Simulation summary

At the r²SCAN level, Sc6RuTe2 in P-62m (-2.25% uniaxial strain along [1-100], other dimensions held) shows a mean nearest-neighbour (NN) spacing of 2.805 Å, a d_min(Sc–first shell) of 2.573 Å and a longest Sc–neighbour distance in the first coordination sphere of 3.448 Å.
At the GGA-PBEsol level, Cu6SnGe in P4/mmm shows an elastic stiffness coefficient c33 of 181.9 GPa, an elastic stiffness coefficient c44 of 55.12 GPa, a ν (Hill average) of 0.352, a polycrystalline longitudinal sound velocity of 4.671 km s⁻¹, a polycrystalline shear wave velocity of 2.233 km s⁻¹ and a θD^el of 317.7 K.
According to HISS, Mg2MnPN4 in Fmm2 has a magnetic moment of 0.0 Bohr magnetons per atom.
According to MACE-MPA-0 (machine-learned potential), HfCdGa2 in P4/mmm (on the lattice of HfZnGa2) has an elastic stiffness coefficient c44 of 94.48 GPa, a ν (Hill average) of 0.314, a polycrystalline longitudinal sound velocity of 5.293 km s⁻¹, a polycrystalline shear wave velocity of 2.754 km s⁻¹ and a θD^el of 360.1 K.
At the r²SCAN level, Ni2Au3CuSn6 in P-31c shows an atomic volume of 20 Å3/atom.
According to r²SCAN, SrPbH2O2ClBr in P3m1 has an atomic volume of 19 Å3/atom.
At the HSE level, BaAu2 in Imma (on the lattice of BaHg2) shows a compression modulus of 23 GPa.
According to r2SCAN+D3(BJ), C4Cl6Ge2O4Ru in P2_1/c (remark: doubtful) has an orientationally averaged effective hole mass (harmonic average) of 4.446 m₀.
At the PBEsol+D3(BJ)-ATM level, CaOF in C2/m (+3.6% biaxial strain in the (001) plane) shows an atomic volume of 13 Å3/atom.
At the r²SCAN level, AuGe4 in P3_121 (on the lattice of IrGe4) shows a density of electronic states g(E) within roughly 0.4 eV on either side of the Fermi level of 0.376 states/eV per atom.
At the HSE level, Cs3RhF6 in C2/m shows a computed Eg^dir of 4.694 eV.
According to r²SCAN, Cu4ZnHgGe2S2Se6 in Cm (+3% biaxial strain in the (001) plane, other dimensions held) has an energy difference ΔE with respect to the unstrained lattice of 17.13 meV per atom and a half-trace of the in-plane stress tensor (compression negative) of 4.106 GPa.
At the PET-OMat-S (machine-learned potential) level, MgZn3Se3Te in Amm2 shows a compression modulus of 49 GPa.
At the LAK level, AgCu in P4/mmm (-1% uniaxial strain along [100]) shows a density of electronic states g(E) within roughly 0.2 eV on either side of the Fermi level of 0.269 states/eV per atom.
At the HSE06+D3 level, SeOF2 in P2_1/m shows a compression modulus of 10 GPa.
At the HSE level, Cu2GaAlS4 in I-4 shows a computed Eg^dir of 2.645 eV and an orientationally averaged effective hole mass (harmonic average) of 0.614 m₀.
According to rev-vdW-DF2, FeV2S6 in C2/m (+1% uniaxial strain along [010]) has an atomic volume of 17 Å3/atom.
According to optB86b-vdW+SOC, Cs2KTiF6 in Fm-3m (-2.25% biaxial strain in the (111) plane) has a highest spin magnetic moment among all atomic sites of 0.905 Bohr magnetons and a largest orbital moment magnitude on any atom of 0.089 Bohr magnetons.
According to CHGNet 0.3.0 (machine-learned potential), TiMnFePt in Pmmm has an atomic volume of 14 Å3/atom.
At the GGA-PBEsol level, Cs2IrF6 in P-3m1 shows a density of electronic states g(E) within roughly 0.2 eV on either side of the Fermi level of 0.886 states/eV per atom, a spin polarization around the Fermi energy of -98.64 %, a G_VRH of 9.28 GPa, an aggregate Young's modulus Y (VRH) of 24.39 GPa, an elastic stiffness coefficient c11 of 41.76 GPa and an elastic stiffness coefficient c12 of 19.59 GPa.
According to N12-SX, CsRbCdFeH6 in P3m1 (on the lattice of CsRbMgFeH6) has a conduction-band effective mass of 1.07 m₀.
At the r2SCAN+rVV10 level, Ta2V2CrRh in P-1 shows an atomic volume of 15 Å3/atom.
According to PET-OMat-S (machine-learned potential), Rh2O3(II)-type Fe2O3 has an atomic volume of 10 Å3/atom. When Fe2O3 (R-3c) is measured, the volume is 10.06 Å³/atom (diffraction).
At the r²SCAN level, RbAlBiH in P3m1 shows a conduction-band effective mass of 0.08 m₀.
At the GGA-PBEsol level, Cs5CuO2Te in P4/mmm shows a lowest optical phonon frequency at Γ (imaginary shown as negative) of 33.03 cm^-1.
At the MACE-MPA-0 (machine-learned potential) level, Nb5Si3 in I4/mcm (-3.6% biaxial strain in the (110) plane, other dimensions held) shows an energy difference ΔE with respect to the unstrained lattice of 80.22 meV per atom and a half-trace of the in-plane stress tensor (compression negative) of -23.60 GPa.
At the evGW@r2SCAN level, Sr4CaTe5 in R-3m shows a computed Eg^dir of 3.972 eV.
At the r²SCAN level, Na2SeS in P6_3mc (+0.8% biaxial strain in the (10-10) plane) shows an orientationally averaged effective hole mass (harmonic average) of 0.838 m₀, an energy difference ΔE with respect to the unstrained lattice of 0.357 meV per atom and a half-trace of the in-plane stress tensor (compression negative) of 0.376 GPa.
At the r²SCAN level, Li2SiTeO6 in R3 shows a compression modulus of 100 GPa.
According to LDA, NiTi in P31m has a magnetic moment of 0.0 Bohr magnetons per atom.
According to HSE, Pt2NiSi3 in R3m (-3% biaxial strain in the (11-20) plane, other dimensions held) has a density of electronic states g(E) within roughly 0.2 eV on either side of the Fermi level of 0.277 states/eV per atom, an energy difference ΔE with respect to the unstrained lattice of 35.18 meV per atom and a half-trace of the in-plane stress tensor (compression negative) of -13.26 GPa.
At the GW (G0W0@r2SCAN) level, Rb2CdGeSe4 in I-4 (+4.5% shear strain between [100] and [001]) shows a computed Eg^dir of 2.986 eV.